* CrVO₄ in Pmn2₁, no. 31: r2SCAN meta-GGA magnetic moment per atom 0.50 Bohr magnetons per atom
* LaLuO3 in P3m1, +1.5% uniaxial strain along [11-20]: PET-OMat-S (machine-learned potential) E(ε) − E(0) -0.388 meV per atom, stress along the uniaxial loading direction (positive for tension) -0.403 GPa
* PbSn in I4̄m2, no. 119, at 2 GPa: DFT (PBE) density of states within about 0.2 eV of the Fermi energy 0.550 states/eV per atom, average v_F 11.98 10⁵ m/s
* CrAl₃O₆ in R3, no. 146, at 6 GPa: rigid-ion Morse (force field) atomic volume 8.5 Å^3/atom
* NiCo2Te4 in Fd-3m: PET-OMat-S (machine-learned potential) longitudinal wave speed c_L in a polycrystal 4.073 km s⁻¹, polycrystalline transverse sound velocity 2.011 km s⁻¹, elastic-constant Debye temperature T_D 242.8 K
* ZrTiO₄ in P4̄m2, no. 115: HSE06 hybrid DFT calculated band gap 3.89 eV; vs measured: ZrTiO4 (alloy, Pbcn): band gap 3.65 eV (diffuse reflectance at room temperature)
* Co3GeSnS2 in R-3m: DFT (PBEsol) cell length a 5.115 Å, lattice constant c 12.97 Å, density ρ 7.325 g cm⁻³, average distance from each atom to its closest neighbor 2.269 Å, shortest center-to-vertex distance in the Co coordination polyhedron 2.142 Å, longest Co bond length in the first coordination shell 2.142 Å
* MgCdZn₄O₆ in Cm, no. 8: DFT (PBE) harmonic mean of the directional hole effective masses 0.500 mₑ
* K₂CdF₂Cl₂ in I4/mmm, no. 139: rVV10 harmonic mean of the directional hole effective masses 0.737 mₑ
* PbBi₂ZrO₆ in R3, no. 146, R3 order with 80% unlike pairs: DFT-LDA E_f -2.11 eV per atom
* CdZnS2 in P-4m2, -3% biaxial strain in the (001) plane: PET-MAD-S 1.6 (machine-learned potential) atomic volume 21.8 Å^3/atom
* AlBNP in P3m1, no. 156: DFT-LDA lowest optical-branch frequency at the BZ center (negative for an imaginary mode) 184.8 cm-1
* LaPd2Si2 in I4/mmm, +1.5% biaxial strain in the (001) plane: DFT (PBE) strain perpendicular to the (001) plane -1.493 %
* Sn₂CdSeTe₂ in P3m1, no. 156: DFT (PBE) atomic volume 29.7 Å^3/atom
* CuIn₃ in Pm3̄m, no. 221: MACE-MPA-0 (machine-learned potential) E_f 0.18 eV per atom
* HfZrSi₂O₈ in Pmmm, no. 47: DFT (PBE) calculated minimum direct band gap 1.897 eV
* MgCdSn₂O₆ in R3, no. 146, +2% biaxial strain in the (0001) plane: HSE06@PBE calculated band gap 2.85 eV
* IrNi₃Si₈ in R3̄m, no. 166, -2.4% biaxial strain in the (0001) plane: rev-vdW-DF2 calculated band gap 0.00 eV
* Ga₂AlP₂As in I4̄m2, no. 119, on the lattice of In2AlP2As: DFT (PBEsol) G_H 39.75 GPa, Young's modulus (Voigt–Reuss–Hill average) 88.21 GPa, C11 95.49 GPa, C12 1.25 GPa, C13 16.62 GPa
* YbMg₂SbBi in P3m1, no. 156, -1.5% uniaxial strain along [0001]: SCAN (remark: 4f levels left out) harmonic mean of the directional hole effective masses 0.189 mₑ, E(ε) − E(0) 1.176 meV per atom, stress along the uniaxial loading direction (positive for tension) -0.944 GPa
* AgI in Fm-3m: r2SCAN meta-GGA atomic volume 28.7 Å^3/atom; vs measured: AgI (P6mm): volume 34.45 Å³/atom (diffraction)
* NaAu₃S₂ in C2/m, no. 12: PET-MAD-S 1.6 (machine-learned potential) E_f -0.32 eV per atom
* spinel CdAl₂O₄, -0.8% uniaxial strain along [001]: DFT (PBEsol) atomic volume 10.5 Å^3/atom
* Hf₅Nb₃ in Pm, no. 6, at 10 GPa: PET-MAD-S 1.6 (machine-learned potential) atomic volume 19.0 Å^3/atom